First-principles data

Calculations on InAl4PSb4 (I-4) (at 1.5 GPa) with GW (G₀W₀@HSE06) yield a calculated minimum direct band gap of 2.148 eV.

Calculations on sulphur (P21/c) with HSE06+D3 yield a calculated minimum direct band gap of 3.612 eV.

Calculations on C6H12Te2 (P-1) with RS-DDH+SOC yield a calculated minimum direct band gap of 2.991 eV.

Calculations on CdPb2SSe2 (I4mm) ((001) biaxial strain, ε = +1.6%) with HSE06 hybrid DFT yield a calculated minimum direct band gap of 1.467 eV.

With HSE06+D3, we obtain for C7H7ClO4 (P-1) ((010) biaxial strain, ε = +3%) a calculated minimum direct band gap of 3.959 eV.

With rev-vdW-DF2, we obtain for gold tribromide (P21/c) a calculated minimum direct band gap of 0.717 eV.

With DFT (PBEsol), we obtain for Ir4As4Te3Se (R3) a calculated minimum direct band gap of 1.335 eV.

Calculations on γ-trisilicon tetranitride (Fd-3m) (-1.6% strain applied along the [110] axis) with r2SCAN0 yield a calculated minimum direct band gap of 5.787 eV. Experiment gives unstrained Si3N4 (c (cubic), Fd-3m) a band gap of 4.8 eV.

With HSE06 hybrid DFT, we obtain for Ba2BiTaO6 (R-3) a calculated minimum direct band gap of 3.639 eV and a median optical transition energy E_med of 7.979 eV. In the lab, Ba2BiTaO6 (R-3) shows a band gap of 3.2 eV (film, 40 nm, optical absorption).

With HISS, we obtain for C6H21GaN3P (Cc) a calculated minimum direct band gap of 6.560 eV.

With r2SCAN meta-GGA, we obtain for Ga4B3P7 (R3) a calculated minimum direct band gap of 2.397 eV.

With HSE06 hybrid DFT, we obtain for HgPbSrO2Cl2 (Cm) (using the BaPbHgO2Cl2 cell parameters) a calculated minimum direct band gap of 4.133 eV, a modulus of rigidity (Hill average) of 7.61 GPa, a polycrystalline Young's modulus (Hill) of 20.06 GPa, a VRH Poisson's ratio of 0.317, a speed of sound (longitudinal, polycrystalline) of 2.192 km s⁻¹ and a S-wave velocity of the polycrystalline material of 1.134 km s⁻¹.